DFT results

AlGaInP3 in P3m1 was studied in LDA (remark: without LO-TO splitting), where its highest phonon wavenumber at q = 0 (without LO–TO splitting) equals 438 cm⁻¹.

Within PBEsol, Cd6HfCa in P4/mmm (+0.8% uniaxial strain along [100]) is found to have a cell length c of 4.500 angstrom, a ρ of 8.507 g/cm3, a mean nearest-neighbour distance of 3.031 angstrom, a shortest Ca–neighbor distance in the first coordination shell of 3.098 angstrom, a maximum distance from Ca to its first-shell neighbors of 3.216 angstrom and a mean lateral strain ε_lat of -0.199 %.

ordered In1.5Ga0.5O3 in R3 was studied in PBE0, where its calculated smallest direct gap equals 3.776 eV.

Within MACE-MPA-0 (machine-learned potential), OsV6Ge in Pm-3 (-1.5% uniaxial strain along [110]) is found to have an energy difference ΔE with respect to the unstrained lattice of 2.227 meV atom⁻¹ and a uniaxial stress (tension positive) of -3.596 GPa.

Within PBEsol, ordered Ga0.5Al0.5N in P-6m2 (remark: without LO-TO splitting) is found to have a highest phonon wavenumber at q = 0 (without LO–TO splitting) of 671 cm⁻¹.

Within PBEsol, CO2 in Ima2 (-1% biaxial strain in the (010) plane) is found to have a lattice parameter a of 8.514 angstrom, a cell length b of 6.478 angstrom, a cell length c of 3.996 angstrom, a ρ of 2.652 g/cm3, a mean nearest-neighbour distance of 1.382 angstrom and a shortest C–neighbor distance in the first coordination shell of 1.373 angstrom. Measurements on unstrained CO2 (solid, Pa-3) find a density of 1.53 g/cm³ (solid).

CuY2O4 in I4/mmm (at 8 GPa) was studied in PBE, where its volume equals 11.9 Å³ per atom.

WS2 in P63/mmc (+2.4% biaxial strain in the (0001) plane) was studied in LDA, where its calculated VBM–CBM gap equals 0.73 eV. As measured, unstrained WS2 (layer-type, P63/mmc) has a band gap of 1.35 eV.

Within WC, zinc-blende BeO is found to have a polycrystalline shear modulus in the Voigt-Reuss-Hill approximation of 160.0 GPa, a Hill Young's modulus E_H of 397.3 GPa and a C44 of 229.2 GPa. Measurements on BeO (P63mc) find a shear modulus of 162 GPa and a Young's modulus of 345 GPa (ceramic, 99.5% pure).

TlTi3N in Pm-3m was studied in PBE, where its polycrystalline shear modulus in the Voigt-Reuss-Hill approximation equals 36.87 GPa, its Hill Young's modulus E_H equals 102.3 GPa, its C11 equals 185.2 GPa, its C12 equals 135.9 GPa, its C44 equals 48.29 GPa and its polycrystalline Poisson's ratio ν (Hill average) equals 0.388.

In2ZnS4 in I-4 (on the lattice of ZnGa2S4) was studied in HSE06@PBE, where its calculated VBM–CBM gap equals 2.69 eV. When unstrained In2ZnS4 (P63mc) is measured, the band gap is 2.46 eV (powder, diffuse reflectance).

Within PW91, PbSi2C3 in P3m1 is found to have a polycrystalline shear modulus in the Voigt-Reuss-Hill approximation of 111.9 GPa, a Hill Young's modulus E_H of 268.0 GPa, a C11 of 318.6 GPa, a C12 of 70.19 GPa and a C13 of 47.66 GPa.

Within PBEsol, Au2In2O3S3 in C2 (-1% biaxial strain in the (100) plane) is found to have a maximum distance from O to its first-shell neighbors of 2.247 angstrom and a lattice strain perpendicular to the (100) planes of 1.068 %.

Within r2SCAN, TiTaSiGe in Pmm2 is found to have a formation energy from the elements of -0.33 eV per atom.

Within LDA, ordered Zr0.5Ti0.5O2 in Cmmm is found to have a calculated smallest direct gap of 2.124 eV. As measured, Zr0.5Ti0.5O2 (alloy, Pbcn) has a band gap of 3.65 eV (diffuse reflectance at room temperature).

KYTi2O6 in Amm2 was studied in HSE06, where its calculated smallest direct gap equals 4.284 eV.